Simulation summary

| crystal | symmetry | case | functional | remark | result | experiment |
|---|---|---|---|---|---|---|
| tetragonal LaVO<sub>4</sub> | - | uniaxially strained by +2% along [100], zero transverse strain | HSE06 | - | theoretical band gap 4.5 eV | unstrained LaVO4 (monoclinic monazite, P21/c): band gap 3.5 eV (powder) |
| NdNiAl<sub>2</sub> | Cmcm, orthorhombic | - | PBEsol | - | theoretical band gap 0.0 eV | - |
| MnFe3PdPt5 | Pmm2 | - | PBEsol | not the ground state | mean atomic volume 14 Å³ per atom | - |
| NiVCl4I2 | C2/m | - | rVV10 | - | N(E) within ~0.2 eV of E<sub>F</sub> 0.686 states/eV per atom; spin polarization around the Fermi energy 88.63 %; maximum local spin moment 1.397 Bohr magnetons | - |